Simulation summary

With r²SCAN+rVV10, we obtain for the lithium mercury iodide LiHgI3 in I-4, no. 82 a volume per atom of 36.2 Å3/atom.
In experiments on Fe3Pd (Pm-3m), the volume is 13.91 Å³/atom (diffraction). With DFT-r2SCAN, we obtain for intermetallic Fe3Pd in Fm-3m, no. 225 a volume per atom of 12.9 Å3/atom.
With DFT-r2SCAN, we obtain for the potassium calcium nickel phosphide KCaNi4P4 in P4/mmm, no. 123 a volume per atom of 16.3 Å3/atom.
Experimentally, Na2MoO4 (Fd-3m) has a volume of 13.50 Å³/atom (298 K, diffraction). With r²SCANh, we obtain for Na2MoO4 in Fd-3m a volume per atom of 13.2 Å3/atom.
Calculations on lithium zirconium oxide in C2/m, no. 12 with DFT-r2SCAN yield a volume per atom of 10.3 Å3/atom.
With DFT-r2SCAN, we obtain for WNiPt in C2/c a volume per atom of 13.8 Å3/atom.
With DFT-r2SCAN, we obtain for Li3Mg6HfTaO12 in F222, no. 22 a volume per atom of 9.9 Å3/atom.
Calculations on the palladium antimonide Pd5Sb3 in C2/c, no. 15 with DFT-r2SCAN yield a volume per atom of 18.3 Å3/atom.
Calculations on the sodium calcium aluminum telluride Na2Ca3Al8Te16 in P222, no. 16 with DFT-r2SCAN yield a volume per atom of 31.4 Å3/atom.
Calculations on the yttrium nickel germanide YNi4Ge in Cccm, no. 66 with DFT-r2SCAN yield a volume per atom of 13.7 Å3/atom.
With DFT-r2SCAN, we obtain for double perovskite Ba2MgMoO6 a volume per atom of 13.3 Å3/atom.
Calculations on intermetallic Zr4MnBi2 in I4/mcm, no. 140 with DFT-r2SCAN yield a volume per atom of 23.9 Å3/atom.